DFT results

Calculations on HfTaC$_{2}$ [P4/mmm] with r2SCAN yield an elastic modulus C$_{13}$ of 120.3 GPa, an elastic modulus C$_{33}$ of 647.8 GPa, an elastic modulus C$_{44}$ of 203.5 GPa, an unscreened plasma energy averaged over polarisation directions of 6.703 eV, an in-plane Drude plasma frequency of 6.542 eV and a Drude plasma energy ħω_p along the c axis of 7.013 eV.
With r2SCAN, we obtain for fluorite-type LaH2 [Fm-3m] (at 10 GPa) a mean atomic volume of 13.4 Å^3/atom. Measurements on LaH2 (Fm-3m) at ambient pressure find a volume of 15.00 Å³/atom (diffraction).
With SevenNet-l3i5 (machine-learned potential), we obtain for BeSO$_{4}$ [I-4] (ε$_{biax}$ = -1% in the (001) plane) an elastic strain energy of 0.348 meV atom⁻¹ and an average in-plane stress (tensile positive) of -0.450 GPa.
Calculations on β-SrCN$_{2}$ (ε$_{biax}$ = +1.6% in the (0001) plane) with PBEsol yield a lattice strain Δd/d$_{0}$ of the (0001) planes of -1.049 %.
With HSE06@PBE, we obtain for BeZnS2 [P3m1] (+3% uniaxial strain along [0001]) a computed direct gap E$_{g}$,dir of 4.110 eV.
Calculations on LaCu$_{2}$ [P6/mmm] with r2SCAN yield a basal-plane resistivity scaling figure of merit (ρ$_{0λ}$) of 10.07 10⁻¹⁶ Ω m² and a c-axis resistivity–mean free path product of 15.69 10⁻¹⁶ Ω m².
Calculations on TiSiC$_{2}$ [P3m1] (uniaxial [0001] strain of +2%, laterally clamped) with GLLB-SC (remark: doubtful) yield a hole effective mass (harmonic mean over directions) of 0.619 mₑ.
With LDA, we obtain for α′-Ag$_{3}$In (remark: doubtful) a density of electronic states g(E) within roughly 0.2 eV on either side of the Fermi level of 0.285 states/eV per atom.